Simulation summary

crystal & symmetry & system & method & result & lab value \\
\hline
Hf₃Co₈Ni₄ & Fm3̄m, No. 225 & - & r²SCAN & bulk modulus 185 GPa & - \\
Mg2ZnN2 & Ibam & (130) surface & r²SCAN & surface energy 1.3 J/m² & - \\
ordered WTe₀.₅S₁.₅ & P6₃/mmc, No. 194 & - & r2SCAN+rVV10 & formation energy -0.7 eV per atom & - \\
wurtz-kesterite Ag₂ZnSiS₄ & - & P_S defect & r2SCAN, against HSE06's band edges & defect's donor level, below the conduction-band bottom 2.57 eV; defect's deepest level, from the nearer band edge 1.25 eV; dopant acceptor level above the valence-band top 1.25 eV & - \\
Co₅Ga & C2/m, No. 12 & (310) surface & r²SCAN & work function 4.9 eV & - \\
Cs₃Mn₂Se₄ & Cmcm, No. 63 & - & r2SCAN+rVV10 & density 4.27 g/cm³; energy above competing phases 91 meV/atom; cohesive energy 3.38 eV/atom & - \\
Cs₃Sc₂AlF₁₂ & P1̄, No. 2 & - & NEVPT2 & energy of Cr³⁺'s ⁴T2 band 1.74 eV; energy of Cr³⁺'s ⁴T1(F) band 2.88 eV & - \\
Ta₉C₆Sb₂ & P3̄1m, No. 162 & - & a learned potential, on a structure that the potential relaxed and DFT didn't & volume by a learned potential, on a structure that it relaxed and DFT didn't 14.41 Å³ per atom; formation energy by a learned potential, on a structure that it relaxed and DFT didn't -0.439 eV per atom; energy above rivals by a learned potential, on a structure that it relaxed and DFT didn't 225 meV per atom & - \\
OsI₃ & P6₃/mcm, No. 193 & - & r2SCAN+D3 & volume 33 Å³ per atom & - \\
PbMg₃₉O₄₀ & Fmmm, No. 69 & - & HSE & computed band gap with spin-orbit coupling 3.88 eV & - \\
HgBeTe2 & P-4m2 & (112) surface & r2SCAN+rVV10 & surface energy 0.3 J/m² & - \\
TiAsS₂ & P3̄m1, No. 164 & - & r²SCAN & bulk modulus 28 GPa & - \\
GaAl3O6 & Pna21 & - & HSE & computed least direct gap 5.93 eV; density 4.46 g/cm³; energy above competing phases 20 meV/atom & GaAl3O6 (alloy, R-3c): band gap 7.88 eV (film, XPS energy-loss onset) \\
chalcopyrite LiGaTe₂ & - & - & a fit to the RPA's screening (on r2SCAN's bands) & inverse range of the screening 1.11 Å⁻¹ & - \\
RuO3 & P42/m & - & r²SCAN & net magnetic moment 0.0 μB per atom & - \\
CoTeSe & Pca21 & - & r²SCAN & formation energy -0.2 eV per atom & - \\
PdRuIr₂Te₈ & P1̄, No. 2 & (001) surface & r2SCAN+rVV10 & surface energy 0.9 J/m² & - \\
HgP₆ON₁₀ & C2/m, No. 12 & - & r2SCAN+rVV10 & volume 11 Å³ per atom & - \\
CaNi₂Si₂ & I4/mmm, No. 139 & (001) surface, NM calculation & r²SCAN & surface energy 1.4 J/m² & - \\
Li2CdSiSe4 & I-42m & - & HSE06+D3 & computed least direct gap 3.14 eV; computed band gap with spin-orbit coupling 3.00 eV; density 4.35 g/cm³; energy above competing phases 5 meV/atom & - \\
monoclinic LaTaO₄ & - & - & an optimally tuned hybrid (PBE-based) & tuned share of exact exchange at short range 24.0 %; spread of the Wannier function that it's tuned on 1.17 Å² & - \\
YCo₄B₄ & P4₂/nmc, No. 137 & - & r²SCAN & volume 10 Å³ per atom & - \\
K2BeS2 & Ibam & - & r²SCAN & net magnetic moment 0.0 μB per atom & - \\
LiLa₃SnTe₃ & Cc, No. 9 & - & r2SCAN+rVV10 & net magnetic moment 0.0 μB per atom & - \\
Mn₁₅Co₂₁Zn₂ & P1̄, No. 2 & (100) surface & r²SCAN & surface energy 2.3 J/m² & - \\
MgRh₃Ge₂ & Pnma, No. 62 & (210) surface & r²SCAN & work function 4.5 eV & - \\
MgInAl₂AsSe₄ & P1, No. 1 & - & r2SCAN+rVV10 & volume 26 Å³ per atom & - \\
Li10Co(AsO4)4 & Pm & - & r2SCAN+U & largest atomic moment 2.52 μB; magnetisation 0.00 T; lead of parallel spins over the best other order -2 meV per magnetic atom & - \\
W₂NiRh₂Ir₃ & Amm2, No. 38 & (100) surface, NM calculation & r²SCAN & surface energy 2.7 J/m² & - \\
CaTaAsO₆ & Pna2₁, No. 33 & - & r²SCAN & volume 11 Å³ per atom & - \\
WRu₇ & P6̄m2, No. 187 & (0001) surface & r²SCAN & adsorption energy of whole H2O in r2SCAN -0.65 eV & - \\
Hf2N2IBr & P21/m & - & r²SCAN & shear modulus 22 GPa; Young's modulus 54 GPa & - \\